PdPtHf2 in Cmmm, keeping the Ti2PtPd lattice; TM; density of states within about 0.2 eV of the Fermi level 0.685 states/eV per atom; mean Fermi velocity 6.064 10⁵ m/s
AgBGeO4 in I-4; HLE17; mean electron mass 0.47 electron masses
Ga2Ca3Sb4 in C2/c; PBEsol; shear modulus (Hill average) 19.72 GPa; Young's modulus (Hill average) 50.60 GPa; Poisson's ratio (Hill average) 0.283; longitudinal speed of sound in a polycrystal 3.686 km/s; transverse speed of sound in a polycrystal 2.029 km/s; elastic Debye temperature 219.8 K
ordered Na1.75Li0.25O in Imm2; HSE06; density 2.090 g/cm³; mean distance to the nearest neighbour 2.162 Å; lattice constant a 7.114 Å; lattice constant b 7.374 Å; lattice constant c 7.023 Å; mean distance from Li to its 3 nearest neighbours 2.029 Å
IrTi2N in R-3m; RPA@r2SCAN; energy of formation -1.20 eV per atom
Rh in R-3m; r²SCAN (remark: without LO-TO splitting); top optical phonon 229 cm⁻¹
InP in Cmc21; HSE06; volume 25.7 Å³ per atom [measured: InP (F-43m): volume = 25.27 Å³/atom (diffraction)]
ordered Mg0.5Cd0.25Hg0.25Se in I-4; HSE06; volume 27.7 Å³ per atom